Computed values

According to r²SCAN, of the electrons alone, at long wavelengths, TaO2Br (space group Cmcm) has a birefringence of 0.353 and a refractive index of 2.087. According to HSE, TeO2 (space group P2_12_12_1) has a calculated least direct gap of 4.44 eV. As measured, TeO2 (alpha-TeO2 (paratellurite), P41212) has a smallest direct gap of 3.79 eV (powder, diffuse reflectance spectroscopy).